Simulation summary

GeSi<sub>3</sub> [No. 42] by PET-OMat-S (machine-learned potential) -> volume per atom 22.3 Å³/atom
CdCl2-type magnesium dichloride, (0001) biaxial strain, ε = +2.4% by MACE-MPA-0+D3(BJ) (machine-learned potential) -> volume per atom 22.6 Å³/atom; vs experiment: unstrained MgCl2 (R-3m): volume = 21.88 Å³/atom (diffraction)
NbSi<sub>7</sub>C<sub>4</sub>Ge<sub>4</sub> [No. 156] by PET-OMAD-S (machine-learned potential) -> volume per atom 14.6 Å³/atom
CoFeB<sub>2</sub> [No. 31] by DFT (PBE) -> volume per atom 7.9 Å³/atom
w-boron arsenide, (0001) biaxial strain, ε = +2% by DFT (PBE) -> volume per atom 14.5 Å³/atom; vs experiment: unstrained BAs (F-43m): volume = 13.63 Å³/atom (diffraction)
vanadium(III) oxide chloride [No. 59], (001) biaxial strain, ε = +2.25% by rVV10 -> volume per atom 16.7 Å³/atom; vs experiment: unstrained VOCl (Pmmn): volume = 16.44 Å³/atom (diffraction)
IrO2 [P42/mnm], -2% uniaxial strain along [110] by r2SCAN+SOC -> volume per atom 10.5 Å³/atom; vs experiment: unstrained IrO2 (P42/mnm): volume = 10.68 Å³/atom (diffraction)
CdK<sub>2</sub>Se<sub>2</sub>O<sub>6</sub> [No. 166] by DFT-LDA -> volume per atom 15.4 Å³/atom; vs experiment: volume = 16.14 Å³/atom (298 K, diffraction)
B<sub>2</sub>TaNbO<sub>8</sub> [No. 119], -1% uniaxial deformation along [110] by DFT-LDA -> volume per atom 8.6 Å³/atom
BST50 [No. 225] by rigid-ion Morse (force field) -> volume per atom 12.5 Å³/atom
β-chromium(III) phosphate, (001) biaxial strain, ε = -1.5% by r2SCAN meta-GGA (remark: not the ground state) -> volume per atom 10.1 Å³/atom; vs experiment: unstrained CrPO4 (Imma): volume = 11.74 Å³/atom (diffraction)
RuSi<sub>2</sub> [No. 225] by PET-OMat-S (machine-learned potential) -> volume per atom 15.3 Å³/atom
CoAg3Cu2Sn6 [P-3m1] by SevenNet-l3i5 (machine-learned potential) -> volume per atom 21.1 Å³/atom
AlScLa<sub>2</sub>O<sub>6</sub> [No. 6] by DFT (PBEsol) -> volume per atom 14.9 Å³/atom
WSnAg<sub>2</sub>O<sub>6</sub> [No. 148] by PET-OMat-S (machine-learned potential) -> volume per atom 12.5 Å³/atom
PtCu<sub>3</sub> [No. 225] by SevenNet-l3i5 (machine-learned potential) -> volume per atom 12.7 Å³/atom